Simulation summary

Compound  Symmetry  Case  Theory  Remark  Result  expt.
Ba$_2$MnO$_6$Sn  P4/mmm  -  PBE  not the ground state  calculated band gap 0.00 eV  -
Mn6ZnSnC2  P4/mmm  -  PBEsol  -  volume 11.1 Å³/atom  -
Al$_4$O$_8$Si  C2/m  at 1.5 GPa  r²SCAN  -  calculated smallest direct gap 5.660 eV  Al4O8Si (mullite, Pbam) at ambient pressure: band gap = 7.7 eV (single crystal, 2:1-mullite)
Ba$_2$Hf$_3$O$_9$Sr  P$\bar{3}$m1  -  SevenNet-l3i5 (machine-learned potential)  -  volume 14.6 Å³/atom  -
YScO3  P2/m  on the lattice of LaScO3  PBEsol  -  calculated band gap 3.20 eV  YScO3 (amorphous): band gap = 6.0 eV (film)
ordered Hf$_{0.5}$Zr$_{0.5}$As$_2$  Pmn2$_1$  -1.5% biaxial strain in the (100) plane  MACE-MPA-0 (machine-learned potential)  -  volume 18.6 Å³/atom  -
ordered Hf$_{0.75}$Ti$_{0.25}$Te$_2$  -  2D sheet  r2SCAN+SOC  -  work function 4.79 eV  -
MnFe3  C2/m  +4.5% uniaxial strain along [001], other dimensions held  MEAM (force field)  doubtful  energy relative to the unstrained cell 17.37 meV/atom; uniaxial stress, positive in tension 9.754 GPa  -
AlAsBN  R3m  at 1 GPa  rev-vdW-DF2  -  density of states within about 0.2 eV of the Fermi level 0.147 states/eV per atom  -
In2GaP3  Imm2  -  r²SCAN  -  formation energy -0.41 eV/atom  -
CaO$_9$Sn$_3$Sr$_2$  P4/mmm  at 4.5 GPa  r²SCAN  -  calculated band gap 2.63 eV  -
O$_2$Zr  P4$_2$/nmc  -0.8% biaxial strain in the (001) plane  PBEsol  -  strain normal to the (001) plane 0.359 %  -
OSrTeZn  Cmcm  -  SevenNet-l3i5 (machine-learned potential)  without LO-TO splitting  highest zone-center phonon frequency 553 cm-1  -
B2 AlFe  -  -  PBEsol  -  density 5.912 g/cm³; mean distance to the nearest neighbour 2.472 Å; lattice constant a 2.855 Å; mean distance from the Fe site to its 8 nearest neighbours 2.472 Å  density = 5.56 g/cm³, a = 2.908 Å (CsCl type, powder diffraction)
PtS$_4$Sn  C2/m  -  PBE+D3(BJ)  doubtful  hole mass (harmonic mean over directions) 0.598 m_e  -
Al$_4$GaN$_6$Y  Cm  -  PET-OMat-S (machine-learned potential)  -  volume 11.9 Å³/atom  -
Br$_2$CuO$_2$Sr$_2$  I4/mmm  +2.25% uniaxial strain along [001], other dimensions held  r2SCAN+D3(BJ)  -  mean distance to the nearest neighbour 2.480 Å; shortest distance from Br to its first shell of neighbours 3.099 Å; longest distance from Br to its first shell of neighbours 3.147 Å  -
Mo$_4$SSe$_5$Te$_2$  P3m1  P3m1 order with 15% unlike pairs  PBEsol  doubtful: it includes the strain energy of another functional's geometry  energy relative to the P3m1 order with 12% unlike pairs 3.440 meV/atom  -
Hf$_2$N$_5$Ti$_2$Zr  Imm2  +1.6% biaxial strain in the (100) plane  LDA  -  density of states within about 0.2 eV of the Fermi level 0.374 states/eV per atom; energy relative to the unstrained cell 9.946 meV/atom; mean in-plane stress, positive in tension 9.147 GPa  -
ScGa3Al2As6  P3m1  -  PET-MAD-S 1.6+D3(BJ) (machine-learned potential)  -  volume 23.4 Å³/atom  -
Mg2PdAl  F-43m  -  PBEsol  -  bulk modulus 88 GPa  -
Sr2RuSnO6  P4/mmm  -  HSE06  -  net magnetic moment 0.20 μB/atom  -
NbO$_4$Y  Cmmm  -  LAK  -  volume 13.5 Å³/atom  NbO4Y (C2/c): volume = 12.36 Å³/atom (diffraction)
Ru2IrNi  Pmm2  -  WC  -  density of states within about 0.2 eV of the Fermi level 1.189 states/eV per atom; mean Fermi velocity 3.115 10⁵ m/s  -
Ge$_3$MoSi$_3$W$_2$  I4mm  +2% biaxial strain in the (001) plane  revTPSS  -  volume 14.5 Å³/atom  -
AsClInSc  R3m  on the lattice of InGaAsCl  rev-vdW-DF2  -  mean distance to the nearest neighbour 2.640 Å; mean distance from the Sc site to its 3 nearest neighbours 2.500 Å  -
BaPd$_2$Sb$_2$  P4/mmm  +2% biaxial strain in the (001) plane  CHGNet 0.3.0 (machine-learned potential)  without LO-TO splitting  highest zone-center phonon frequency 164 cm-1  -
AuMn$_3$Zn$_2$  Cmmm  -0.8% uniaxial strain along [001]  WC  -  density of states within about 0.2 eV of the Fermi level 0.847 states/eV per atom; spin polarisation near the Fermi level -59.57 %; largest spin moment on one atom 3.277 μB  -
ordered In$_{1.5}$Al$_{0.5}$O$_3$  R3  -  LDA  -  calculated band gap 1.49 eV  -
AlGa$_2$InO$_6$  R3  +3% biaxial strain in the (0001) plane  PBE  -  volume 10.8 Å³/atom  -
Be$_3$HgO$_4$  I$\bar{4}$2m  -  MACE-MPA-0 (machine-learned potential)  -  bulk modulus 152 GPa  -
EuRh6Pb6  Cmcm  -  PBE+U  -  volume 20.6 Å³/atom  -